{"formula": "potassium magnesium cadmium arsenide KMg2Cd2As3", "sg": "R-3m, no. 166", "case": "(11-20)-oriented surface, 4.4 Å film", "xc": "HISS", "calculated smallest valence-to-conduction band gap at the same k-point [eV]": 2.133}
{"formula": "mercury thallium tin iodide HgTl2SnI4", "sg": "C2/m, no. 12", "case": "(010)-oriented surface, 4.6 Å film", "xc": "HSE12s", "calculated smallest valence-to-conduction band gap at the same k-point [eV]": 2.916}
{"formula": "MgZn4O5", "sg": "Immm", "case": "(010) surface, 8.5 Å film", "xc": "TASK", "calculated smallest valence-to-conduction band gap at the same k-point [eV]": 2.740, "experimental value": "Zn0.8Mg0.2O (alloy, Fm-3m): smallest direct gap 4.73 eV (film, abstract says band gap)"}
{"formula": "lead cadmium sulfide Pb4CdS5", "sg": "I4/m, no. 87", "xc": "r2SCAN+rVV10", "calculated smallest valence-to-conduction band gap at the same k-point [eV]": 1.212}
{"formula": "yttrium scandium nitride YScN2", "sg": "I41/amd, no. 141", "case": "(110)-oriented surface, 9.9 Å film", "xc": "DFT (LDA)", "calculated smallest valence-to-conduction band gap at the same k-point [eV]": 0.843}
{"formula": "RaSb2O6(10-11) slab", "sg": "P-31m, no. 162", "case": "11.0 Å film", "xc": "HSEsol", "calculated smallest valence-to-conduction band gap at the same k-point [eV]": 4.130}
{"formula": "Al6P5Sb(100) slab", "sg": "C2, no. 5", "case": "5.9 Å film", "xc": "hybrid DFT (HSE06)", "calculated smallest valence-to-conduction band gap at the same k-point [eV]": 0.716}
{"formula": "Cs2TiF4Cl2(010) slab", "sg": "C2/m, no. 12", "case": "13.7 Å film", "xc": "DFT (LDA)", "calculated smallest valence-to-conduction band gap at the same k-point [eV]": 3.117}